First-principles data

crystal & space group & case & measured & method & remark & result \\
\hline
Heusler-type trimanganese silicide & - & - & - & r2SCAN & - & magnetic moment 0.25 μB/atom \\
orthorhombic strontium plumbate & #62 & - & band gap 1.76 eV (optical) & r2SCAN0 & - & calculated bandgap 2.31 eV \\
2H-MoSe2 & P63/mmc & on the r2SCAN+rVV10 structure & smallest direct gap 1.54 eV (spectroscopic ellipsometry) & QSGW & - & calculated minimum direct band gap 1.81 eV \\
B1 chromium mononitride & - & - & bulk modulus 257 GPa (powder, 300 K, synchrotron X-ray diffraction in a large-volume press) & r2SCAN & - & bulk modulus B 268 GPa \\
kamiokite (Fe2Mo3O8) & - & cell and ions relaxed in r2SCAN+U & band gap 1.08 eV (300 K, ellipsometry) & r2SCANh & - & calculated minimum direct band gap 1.31 eV \\
rock-salt calcium selenide & - & - & highest zone-centre phonon 168 cm⁻¹ (single crystal, infrared reflection) & r2SCAN+D4 & without LO-TO splitting & top zone-centre optical mode 183 1/cm \\
Pb & Fm-3m & - & longitudinal speed of sound 2.2 km/s (isotropic), transverse speed of sound 690 m/s (polycrystal, 293 K, isotropic, unbounded solid), Debye temperature 105 K (low-temperature value) & PBE & - & longitudinal velocity of sound 2.25 km s⁻¹; transverse sound velocity 1.01 km s⁻¹; ΘD 106 K \\
BaV6O11 & #194 & - & - & LDA & - & bulk modulus B 231 GPa \\
chalcopyrite AgFeSe2 & #122 & - & - & optB88-vdW & - & volume 23.9 Å³ per atom \\
rock-salt vanadium mononitride & #225 & - & VN (B1, Fm-3m): bulk modulus 268 GPa (film on MgO substrate, may not reflect bulk value) & r2SCANh & - & bulk modulus B 270 GPa \\
RuO2 & P42/mnm & - & - & B3LYP & the highest polar mode's & zone-center TO phonon frequency 609 1/cm \\
ScNi2 & Fd-3m & - & - & AM05 & - & magnetic moment 0.00 μB/atom \\
HoPO4 (holmium orthophosphate) & #141 & - & bulk modulus 152 GPa (zircon, single crystal, 300 K, high-pressure single-crystal XRD) & AM05 & - & bulk modulus B 147 GPa \\
cubic BAs & F-43m & - & volume 13.63 Å³/atom (diffraction) & LDA & - & volume 13.2 Å³ per atom \\
wurtzite CdS & P63mc & - & shear modulus 15 GPa, Young's modulus 42 GPa (hexagonal, polycrystal, 293 K), Poisson's ratio 0.364 (isotropic average of measured elastic constants), C11 83.1 GPa (greenockite, single crystal, 298 K, constant electric field), C12 52.08 GPa (hexagonal, single crystal, 298 K), C13 51 GPa & r2SCAN & - & shear modulus of a randomly oriented polycrystal 17.0 GPa; effective isotropic Young modulus Y 46.6 GPa; isotropic Poisson's ratio 0.371; C11 84.5 GPa; C12 52.0 GPa; C13 44.4 GPa \\
CeOs4P12 & Im-3 & - & bulk modulus 150 GPa (filled skutterudite, LaFe4P12 type, x-ray diffraction) & optB88-vdW & - & bulk modulus B 168 GPa \\
KB6 & Pm-3m & - & - & r2SCAN+rVV10 & - & cohesive energy 5.61 eV per atom \\
Eu3S4 & I-43d & - & - & vdW-DF3-opt2 & - & ΔHf -2.12 eV per atom \\
ThSi2-type barium digermanide & - & - & - & r2SCAN+D3 & - & ΔHf -0.60 eV per atom \\
rock-salt magnesia & - & based on the r2SCAN crystal structure & band gap 7.77 eV (rocksalt, 300 K) & G0W0@PBE & - & calculated minimum direct band gap 7.63 eV \\
CsInTe2 & #15 & structure relaxed with r2SCAN+rVV10 & - & G0W0@HSE06 & - & calculated minimum direct band gap 2.94 eV \\
Cs2TlAgBr6 & #225 & - & a = 11.08 Å & LAK & - & a-axis length 11.293 Å \\
Dy2O3 & Ia-3 & - & volume 15.01 Å³/atom (diffraction) & PBE & - & volume 15.2 Å³ per atom \\
chalcopyrite lithium indium telluride & - & - & a = 6.419, c = 12.486 Å (tetragonal) & r2SCAN & - & a-axis length 6.532 Å; c 12.671 Å \\
RbCoF3 & Pm-3m & - & - & PBE & - & ΔHf -2.17 eV per atom \\
KCu4AsS4 & #4 & based on the r2SCAN crystal structure & - & B3LYP & it relaxed far from the starting structure & calculated minimum direct band gap 2.73 eV \\
Tl2BiP2S7 & C2/c & - & volume 25.30 Å³/atom (175 K, diffraction) & optB86b-vdW & - & volume 25.4 Å³ per atom \\
La3S4 & I-43d & - & volume 23.52 Å³/atom (diffraction) & BEEF-vdW & - & volume 24.3 Å³ per atom \\
CaMn2O4 & Pbcm & - & - & vdW-DF2 & - & longitudinal velocity of sound 6.08 km s⁻¹; transverse sound velocity 3.66 km s⁻¹; ΘD 520 K \\
rutile magnesium fluoride & #136 & - & bulk modulus 99.63 GPa (rutile, single crystal, 298 K, isothermal, Hill average from single-crystal constants, ultrasonic pulse) & r2SCANh & - & bulk modulus B 107 GPa \\
LaTe3 (lanthanum tritelluride) & #63 & - & - & rVV10 & - & volume 33.8 Å³ per atom \\
alpha-zirconium & #194 & - & volume 23.28 Å³/atom (diffraction) & BEEF-vdW & - & volume 23.5 Å³ per atom \\